Simulation summary

Within DFT (PBE), orthorhombic GdLaLiTe3 [Cmcm, #63] is found to have a largest atomic moment of 6.82 μB, a magnetisation of 0.00 T, a size of the spin polarisation at Fermi level of 0.0 % and a lead of parallel spins over the best other order of -5 meV per magnetic atom. EuIn2P2 [P63/mmc] was studied in r2SCAN+rVV10 (remark: the magnetic order is undecided), where its net moment equals 1.40 μB/atom. In experiments on it, the net moment is 1.41 μB/atom (in a canted ferromagnet, from the saturation magnetisation, on a single crystal). Within r2SCAN meta-GGA, triclinic Mn6LaGeO12 [P-1, #2] is found to have a density of 5.84 g/cm³, an energy above competing phases of 25 meV/atom and a cohesive energy of 5.32 eV/atom. Within r2SCAN meta-GGA, delafossite CrCuO2 is found to have a mean voltage with Li down to 0.05 V of 1.09 V, a capacity for Li down to 0.05 V of 817 mAh/g and a change of volume with Li down to 0.05 V of 86 %. Within r2SCAN meta-GGA, Cs2CoVCl6 [Pmma] is found to have a density of 3.55 g/cm³, an energy above competing phases of -7 meV/atom and a cohesive energy of 3.67 eV/atom. orthorhombic Ga9Au2Y3 [Immm, #71] was studied in r2SCAN meta-GGA, where its net moment equals 0.00 μB/atom. Within r2SCAN meta-GGA, MnTiN2 [P63mc] is found to have a volume of 10.7 Å³/atom. Within HSE06 hybrid DFT, tetragonal WHgBa2O6 [I4/m, #87] is found to have a calculated least direct gap of 3.78 eV, a density of 8.38 g/cm³ and an energy above competing phases of 79 meV/atom. Within DFT (PBE), tetragonal NiCeLa2O6 [P4/mmm, #123] is found to have a density of 6.70 g/cm³, an energy above competing phases of 49 meV/atom, a cohesive energy of 6.49 eV/atom and a states at Fermi level of 0.26 per eV per atom. hexagonal Fe7B3 [P63mc, #186] was studied in r2SCAN meta-GGA, where its volume equals 9.6 Å³/atom. Within r2SCAN+rVV10, K2TeI6 [P42/m] is found to have a density of 3.92 g/cm³, an energy above competing phases of 43 meV/atom and a cohesive energy of 2.27 eV/atom. hexagonal VC [P63/mmc, #194] was studied in r2SCAN meta-GGA, where its volume equals 9.0 Å³/atom. Measurements on VC (Fm-3m) find a volume of 9.14 Å³/atom (diffraction). hexagonal Ni8LuCaB2 [P6/mmm, #191] was studied in r2SCAN meta-GGA, where its shear modulus equals 79.4 GPa and its Young's modulus equals 206 GPa. Within HSE06 hybrid DFT, monoclinic AlBe2KF8 [C2/m, #12] is found to have a calculated band gap of 9.58 eV. Within r2SCAN+rVV10, hexagonal ScCsI3 [P63/mmc, #194] is found to have a density of 4.69 g/cm³, an energy above competing phases of -7 meV/atom, a cohesive energy of 3.38 eV/atom and a states at Fermi level of 0.42 per eV per atom. orthorhombic ReCaO3 [Cmcm, #63] was studied in r2SCAN meta-GGA, where its net moment equals 0.00 μB/atom.